DFT results

Compound; Space group; Case; experimental value; Method; Remark; Result
BaMgBiH; P4/nmm, #129; -; -; SevenNet-l3i5 (machine-learned potential); -; lowest q = 0 optical phonon frequency ν_opt (minus sign if imaginary) 39.51 1/cm
BaSrAg; I4mm, #107; -; -; GGA-PBEsol; -; average volume per atom 38 Å³/atom
SiSn; P63mc; -; -; r²SCAN; -; lowest q = 0 optical phonon frequency ν_opt (minus sign if imaginary) 30.37 1/cm
BaNiSi2; R3m, #160; -; -; GGA-PBEsol; without LO-TO splitting; maximum zone-center phonon frequency (no LO-TO splitting) 334 1/cm
LaScAu2O6; P2/m, #10; -; -; r²SCAN; -; average volume per atom 14 Å³/atom
thortveitite (Sc2Si2O7); -; uniaxially strained by -0.5% along [001]; -; r²SCAN; without LO-TO splitting; maximum zone-center phonon frequency (no LO-TO splitting) 1162 1/cm
rhombohedral BaTiO3; R3m, #160; (11-20) biaxial strain, ε_∥ = +1.6%, ε_⊥ = 0; -; r²SCAN; -; "mean nearest-neighbour distance 2.044 Å; shortest bond length from Ti to its first coordination sphere 1.854 Å; longest Ti–neighbour distance in the first coordination sphere 2.248 Å"
CdTe; -; uniaxially strained by +1.5% along [110]; unstrained CdTe (F-43m): volume 34.01 Å³/atom (diffraction); GGA-PBEsol; -; average volume per atom 34 Å³/atom
Cs3Au3P2; R-3m, #166; -; -; r²SCAN; -; "calculated density 6.686 g/cc; mean nearest-neighbour distance 2.871 Å; a-axis length 6.649 Å; lattice constant c 20.46 Å; ⟨d_NN⟩ (Au site, 2-fold coordination) 2.389 Å"
Ca2MgTe3; P-3m1, #164; -; -; PBEsol+D3(BJ); -; E_form -1.5 eV per atom
MgPb3S2Se2; R3m, #160; -; -; HSEsol; -; electron band mass 0.24 m₀
chalcostibite CuSbS2; -; +3.6% axial strain along [100] at fixed cross-section; unstrained CuSbS2 (Pnma): smallest direct gap 1.6 eV (300 K, optical absorption); HSE; -; "calculated lowest direct band-gap energy E_dir 1.650 eV; strain energy 7.706 meV atom⁻¹; σ_uniaxial (tensile > 0) 3.121 GPa"
Mg4Ga4P3N; I4mm, #107; -; -; HSE; -; DOS near E_F (about ±0.4 eV) 0.201 states/eV per atom
Cd2HgSe3; Cc, #9; biaxially strained by +1.5% in the (001) plane; -; optPBE-vdW; -; average volume per atom 31 Å³/atom
BeSnSb2; I-42d, #122; -; -; HSEsol; -; average volume per atom 27 Å³/atom
GaIn2B2As5; Cm, #8; -; -; DD-RSH-CAM; -; calculated bandgap 0.7 eV
SrScAlTeSe3; Aem2; -; -; mTASK; -; electron band mass 5.66 m₀
Na3Eu2BiS6; C2/m, #12; -; -; GGA-PBEsol; -; "ν_VRH 0.258; longitudinal acoustic velocity (polycrystalline average) 4.024 km s⁻¹; transverse elastic wave velocity in the polycrystal 2.298 km s⁻¹; Debye temperature from elastic constants 266.6 K"
ordered MgS0.8Te0.2; I-4m2, #119; (001) biaxial strain, ε_∥ = +2.25%, ε_⊥ = 0; -; r²SCAN; -; "strain energy 8.818 meV atom⁻¹; half-trace of the in-plane stress tensor (compression negative) 2.439 GPa"
Ba2ZnIn; Fm-3m, #225; -; -; r²SCAN; -; "DOS near E_F (about ±0.2 eV) 0.793 states/eV per atom; Fermi velocity averaged over the Fermi surface 4.620 10⁵ m/s"
Si2CGe; P63mc, #186; -; -; r²SCAN; -; lowest q = 0 optical phonon frequency ν_opt (minus sign if imaginary) 73.05 1/cm
RbKSn2Sb2; P4mm, #99; -; -; r2SCAN+D3(BJ); -; E_form -0.3 eV per atom
ordered Mg0.75Hg0.25S; P-43m, #215; biaxially strained by +1% in the (110) plane; -; r²SCAN; -; "lowest q = 0 optical phonon frequency ν_opt (minus sign if imaginary) 56.63 1/cm; mean high-frequency relative permittivity 4.627; polarization-averaged long-wavelength refractive index 2.151"
CdGaAsS; R3m; -; -; HSE; -; calculated lowest direct band-gap energy E_dir 1.419 eV
TiHfV2N4; P3m1; -; -; PET-OMat-S (machine-learned potential); -; average volume per atom 12 Å³/atom
TiNbCu2Si4; P4mm, #99; -; -; r2SCAN+SOC; -; average volume per atom 14 Å³/atom
GaBiTeSe; Cm, #8; -; -; r2SCAN+SOC; doubtful: it includes the strain energy of another functional's geometry; ΔH_mix relative to GaBiTe2 (R-3m) and GaBiSe2 (R-3m) 11.94 meV atom⁻¹
VRh3; R-3m, #166; -; VRh3 (Pm-3m): volume 13.66 Å³/atom (diffraction); HSE; -; average volume per atom 13 Å³/atom
YOsGe3; I4mm, #107; -; -; RPA@r2SCAN; doubtful: it includes the strain energy of another functional's geometry; E_form -0.4 eV per atom
YInSe2; Amm2; -; -; r²SCAN; -; average volume per atom 24 Å³/atom
CaLa2VO6; R-3, #148; -; -; LDA; -; largest single-site spin moment (m_max) 0.871 Bohr magnetons
ordered W0.5Mo0.5Pt; Pmm2, #25; -; -; OFR2; -; E_form -0.3 eV per atom